BEEF-vdW, on RPBE's structures gives the (001) surface plane of TaNbN [P4/nmm] (slab: large) an energy of adsorption E$_{ad}$ of oxygen at the BEEF-vdW level of -0.39 eV.
DFT-r2SCAN predicts that a neutral vacancy on the Ta sublattice in MnTaO$_{4}$ [P$\bar{1}$] (Ta-rich) has a formation energy of 11.19 eV.
DFT-r2SCAN gives the (010) surface plane of Fe$_{2}$Ni [Cmcm] a specific surface energy of 2.35 J/m2.
r²SCAN, with HSE06's ε∞ predicts that perovskite neodymium chromite has a frequency of the highest optical mode at the Γ point (LO–TO splitting included) of 718 1/cm.
DFT-HSE06 predicts that MoTeSe [P$\bar{3}$m1] has a calculated minimum direct energy gap of 1.65 eV and a calculated electronic band gap E$_{g}$ with SOC included of 0.88 eV.
r²SCAN+U+rVV10 predicts that YVO3 [Pnma] has a shear modulus of 95 GPa and a Young modulus of 247 GPa.
DFT-r2SCAN gives the (211) surface plane of NaCaBi$_{2}$ [P4/mmm] a specific surface energy of 0.42 J/m2.
DFT-HSE06 predicts that aluminum antimonate [Cmmm] has a calculated minimum direct energy gap of 3.82 eV.
r²SCAN+rVV10 predicts that K$_{2}$TiTeO$_{6}$ [R3] has a formation energy of -2.17 eV atom⁻¹.
r²SCAN+rVV10 predicts that Ag2BeSiS4 [I-4] has a formation energy of -0.66 eV atom⁻¹.
DFT-r2SCAN gives Ta$_{4}$Nb$_{3}$Mo$_{2}$ [P$\bar{1}$] a magnetization M of 0.00 μ_B/atom.
DFT-PBEsol gives Sc$_{32}$AuSb$_{31}$ [Im$\bar{3}$m] a formation energy of -0.68 eV atom⁻¹.
r²SCAN+rVV10 gives Cs$_{2}$GeTe$_{3}$ [C2/m] a crystal density of 4.54 g/cc, an energy relative to competing phases of 14 meV atom⁻¹ and an atomization energy per atom of 2.99 eV atom⁻¹.
DFT-HSE06 predicts that Y$_{5}$CuSe$_{4}$ [C2/m] has a calculated energy band gap of 0.00 eV.
DFT-r2SCAN gives CdGa$_{4}$As$_{4}$Se [R3m] an electronic contribution to the dielectric constant from r2SCAN of 10.90.
DFT-r2SCAN gives La$_{3}$Ru$_{2}$Sn$_{3}$ [C2/m] a bulk modulus K of 69 GPa.
DFT-PBEsol predicts that Cr$_{3}$Si$_{4}$ [I4/mmm] has a formation energy of -0.25 eV atom⁻¹.
r²SCAN+rVV10 predicts that InTe2 [P-3m1] has a magnetization M of 0.00 μ_B/atom.
r²SCAN+U predicts that BaMg2(PO4)2 [I41/acd] has a formation energy of -3.04 eV atom⁻¹.
DFT-HSE06 predicts that Gd$_{4}$NiTe$_{2}$ [Pnma] has a calculated energy band gap of 0.00 eV.
DFT-r2SCAN gives the (001) surface plane of LiPrP [P4/nmm] a r²SCAN adsorption energy E$_{ads}$ of molecularly adsorbed CH$_{4}$ of -0.09 eV.
DFT-r2SCAN gives the (100) surface plane of rubidium zinc phosphate [P2$_{1}$] a specific surface energy of 0.47 J/m2.
When Na3BN2 (P21/c) is measured, the volume is 13.87 Å³/atom (diffraction). DFT-r2SCAN predicts that Na3BN2 [P21/c] has a cell volume per atom of 13.5 Å^3/atom.
DFT-r2SCAN gives Fe$_{7}$Ga [P4/mmm] a formation energy of -0.06 eV atom⁻¹.